Simulation summary

Ca-Ag-Ga compound Ca<sub>2</sub>AgGa<sub>5</sub> (#63) | DFT (PBEsol) | volume: 20.1 Å3/atom
PdTl2Br6 (Fm-3m) | PET-MAD-S 1.6 (machine-learned potential) | volume: 30.2 Å3/atom
Pd-Ag-Sn compound Pd<sub>2</sub>AgSn<sub>4</sub> (#12) | PET-OMAD-S (machine-learned potential) | volume: 21.6 Å3/atom
Zr-Pt compound Zr<sub>5</sub>Pt<sub>3</sub> (#115) | EAM (force field) | volume: 20.6 Å3/atom
Sr-Mg-Zn compound Sr<sub>5</sub>Mg<sub>4</sub>Zn (#123) | DFT (PBEsol) | volume: 33.8 Å3/atom
ZnAl<sub>2</sub>SiAs<sub>4</sub> (#121) | rVV10 | volume: 23.2 Å3/atom
ZrVTe4 (P2/m) | rVV10 | volume: 28.9 Å3/atom
Au3Zn5Cu3 (Cm) | HSE06 hybrid DFT | volume: 14.5 Å3/atom
Ta-Nb compound TaNb<sub>7</sub> (#139) | DFT (PBEsol) | volume: 17.5 Å3/atom
Co-Cu-Ag-Al compound Co<sub>4</sub>Cu<sub>5</sub>AgAl<sub>4</sub> (#2) | r2SCAN meta-GGA | volume: 12.1 Å3/atom
Fe-Co-Pt-Ni compound Fe<sub>2</sub>Co<sub>5</sub>PtNi<sub>4</sub> (#2) | MACE-MPA-0 (machine-learned potential) | volume: 11.6 Å3/atom
Bi<sub>3</sub>AsTe<sub>3</sub> (#11) | PET-OMAD-S (machine-learned potential) | volume: 32.3 Å3/atom
potassium indium gold iodide (KInAu<sub>2</sub>I<sub>4</sub>) (#23) | WC | volume: 34.2 Å3/atom
Cu-Ga compound Cu<sub>3</sub>Ga (#221) | r2SCAN meta-GGA | volume: 12.1 Å3/atom
monoclinic trinickel tetraselenide | r2SCAN meta-GGA | volume: 16.6 Å3/atom; vs experiment: volume = 16.79 Å³/atom (diffraction)
Mg-Pt-Al compound MgPt<sub>2</sub>Al (#139) | DFT (PBEsol) | volume: 14.6 Å3/atom